Sr2AlNbO6 (Fm-3m), -1% biaxial strain in the (001) plane | r2SCAN meta-GGA | average volume per atom 11.7 A^3/atom
V2AlC MAX phase (P63/mmc), -0.5% biaxial strain in the (11-20) plane | TM | average volume per atom 11.7 A^3/atom
orthorhombic ordered W0.25Mo0.75 (Cmmm) | EAM (force field) | average volume per atom 15.7 A^3/atom
trigonal SnPtS4 (P-3m1), at 0.5 GPa | r²SCAN+D3(BJ) | average volume per atom 20.5 A^3/atom
orthorhombic Mg3SSe2 (Immm) | TM | average volume per atom 19.1 A^3/atom
tetragonal ordered BeSe0.5Te0.5 (I-42d), under biaxial strain of +2.25% in the (100) plane | r²SCAN+D3(BJ) | average volume per atom 20.0 A^3/atom
hexagonal NaCaAt3 (P63/mmc) | PET-MAD-S 1.6 (machine-learned potential) | average volume per atom 48.1 A^3/atom
trigonal InGa3PSb3 (P3m1), +2% strain applied along the [0001] axis | DFT (PBEsol) | average volume per atom 28.1 A^3/atom
TaAl (P63/mmc) | HSE06 hybrid DFT | average volume per atom 17.1 A^3/atom
PbSi2CGe2 (Imm2) | HSE06 hybrid DFT | average volume per atom 21.8 A^3/atom
tetragonal VAl2F4 (I4/mmm) | HSE06 hybrid DFT | average volume per atom 17.7 A^3/atom
Tl3In2Cl2Br3 (Cm) | r2SCAN meta-GGA | average volume per atom 35.3 A^3/atom
orthorhombic BaNi2P4 (Immm) | HSE06 hybrid DFT | average volume per atom 17.4 A^3/atom
orthorhombic Fe2Pd4CuPt (Cmmm), at 16 GPa | HSE06 hybrid DFT | average volume per atom 13.2 A^3/atom
orthorhombic Cd6Te5S (I222) | DFT (PBEsol) | average volume per atom 28.8 A^3/atom
double perovskite Ba2YSbO6 | PET-OMAD-S (machine-learned potential) | average volume per atom 14.9 A^3/atom
Mo2AlRh (P4/mmm) | DFT (PBEsol) | average volume per atom 14.5 A^3/atom
Sr3Hg2Mg2P4 (P-3m1) | PET-OMAD-S (machine-learned potential) | average volume per atom 24.0 A^3/atom
tetragonal Fr2AsCl5 (I4mm), under biaxial strain of -0.75% in the (001) plane | DFT (PBEsol) | average volume per atom 35.1 A^3/atom
LaAgSi2 (Cmcm) | SevenNet-0 (machine-learned potential) | average volume per atom 20.6 A^3/atom
monoclinic VF2Cl2 (P2/c), at 1.5 GPa | r²SCAN+D3(BJ) | average volume per atom 17.7 A^3/atom
Cl (P21/c) | rVV10 | average volume per atom 26.2 A^3/atom; vs experiment: Cl (Cmce): volume = 27.89 Å³/atom (55 K, diffraction)
orthorhombic ordered Rb0.6Na0.4I (Immm) | DFT (PBEsol) | average volume per atom 40.1 A^3/atom
fluorite-type SrCl2 (Fm-3m), -3% biaxial strain in the (001) plane | DFT-LDA | average volume per atom 25.1 A^3/atom; vs experiment: unstrained SrCl2 (Fm-3m): volume = 28.30 Å³/atom (diffraction)
cubic VRhSb (F-43m), at 2.5 GPa | SCAN | average volume per atom 17.8 A^3/atom
orthorhombic LaYCo (Immm) | r2SCAN meta-GGA | average volume per atom 26.1 A^3/atom
VTa (Cmmm) | OFR2 | average volume per atom 15.6 A^3/atom
Sn5S2Te3 (Cm), -2% biaxial strain in the (001) plane | r2SCAN meta-GGA | average volume per atom 29.4 A^3/atom
In4Bi3SbS4 (P1) | r²SCAN+rVV10 | average volume per atom 29.8 A^3/atom
CdZn2S3 (P63mc) | PET-OMat-S+D3(BJ) (machine-learned potential) | average volume per atom 21.3 A^3/atom
tetragonal Si5CGe4 (I-4m2), at 12 GPa | HSE06 hybrid DFT | average volume per atom 17.0 A^3/atom
orthorhombic CsNa2Bi (Pmmn), at 6 GPa | r2SCAN meta-GGA | average volume per atom 27.7 A^3/atom